Computed values

* AlGaSb2 (R3m, rhombohedral), at 2 GPa: vdW-DF3-opt2 calculated band gap 0.3 eV
* KNa2As (Fm-3m): DFT (r2SCAN) hole mass (harmonic mean over directions) 0.332 m_e
* ThCaRb2O4 (P2/m, monoclinic), +2.4% biaxial strain in the (010) plane: DFT (r2SCAN) lowest optical phonon at the zone centre (negative if imaginary) 40.10 cm⁻¹, mean electronic relative permittivity 3.297, long-wavelength refractive index (mean over directions) 1.816
* In2PSb (I-42d, tetragonal): TASK electron effective mass 0.06 m_e
* Al3PAs2 (P63mc): GFN1-xTB (tight binding) lowest optical phonon at the zone centre (negative if imaginary) 37.26 cm⁻¹
* B19 PtMo: MACE-MPA-0 (machine-learned potential) lowest optical phonon at the zone centre (negative if imaginary) 84.87 cm⁻¹
* Sc2SSe2 (Immm, orthorhombic), at 3 GPa: mBEEF volume 23 Å³/atom
* RhRuBa2Ge2 (P-4m2, tetragonal), -1% uniaxial strain along [100]: SCAN+rVV10 volume 26 Å³/atom
* Cd2KCsCl4Br2 (I4/mmm, tetragonal): DFT (PBEsol) transverse speed of sound in a polycrystal 1.902 km/s, elastic Debye temperature 205.4 K
* V2SrO6 (C2/m, monoclinic): DFT (PBEsol) elastic Debye temperature 321.0 K
* InLiK2Br2Cl4 (P1, triclinic): hybrid DFT (HSE06) calculated band gap 4.5 eV
* Al7Cu (P-1, triclinic): hybrid DFT (HSE06) calculated band gap 0.0 eV
* VHfP (P-62m, hexagonal): DFT (PBEsol) elastic constant C13 130.2 GPa, elastic constant C33 255.9 GPa, elastic constant C44 146.6 GPa, largest spin moment on one atom 0.641 μB, Poisson's ratio (Hill average) 0.258, longitudinal speed of sound in a polycrystal 5.767 km/s
* IrVSb (F-43m, cubic), at 2.5 GPa: LDA (VWN) magnetic moment 0.3 μB/atom
* In5N2AsSb2 (Cm, monoclinic): PET-MAD-S 1.6 (machine-learned potential) formation energy 0.0 eV/atom
* YLaRb2O4 (P2/m, monoclinic): CAM-B3LYP elastic Debye temperature 362.2 K
* SnAu (I4/mmm, tetragonal): hybrid DFT (HSE06) volume 23 Å³/atom [expt.: SnAu (P63/mmc): volume = 22.35 Å³/atom (diffraction)]
* Bi2RbCsS4 (C2, monoclinic), +1.2% shear strain between [100] and [010]: DFT (PBEsol) energy relative to the unstrained cell 0.102 meV/atom, shear stress 0.079 GPa
* TiHf2SSe5 (P3m1, trigonal): r2SCAN+D3(BJ) lowest optical phonon at the zone centre (negative if imaginary) 18.82 cm⁻¹
* 4H-SiC (P6_3mc, hexagonal), at 2.5 GPa: DFT (PBEsol) volume 10 Å³/atom [expt.: SiC (24-layer polytype, R3m) at ambient pressure: volume = 10.37 Å³/atom (diffraction)]
* Zn2SSe (P-4m2, tetragonal), at 4.5 GPa: DFT-LDA lowest optical phonon at the zone centre (negative if imaginary) 57.78 cm⁻¹
* AlSrF6 (Fm-3m, cubic), +3.6% biaxial strain in the (001) plane: DFT (r2SCAN) lowest optical phonon at the zone centre (negative if imaginary) 54.88 cm⁻¹
* BeZnGeSiAs4 (I-4): hybrid DFT (HSE06) elastic Debye temperature 398.0 K
* Al3Ga3InN7 (R3m, rhombohedral): DFT (PBEsol) electron effective mass 0.22 m_e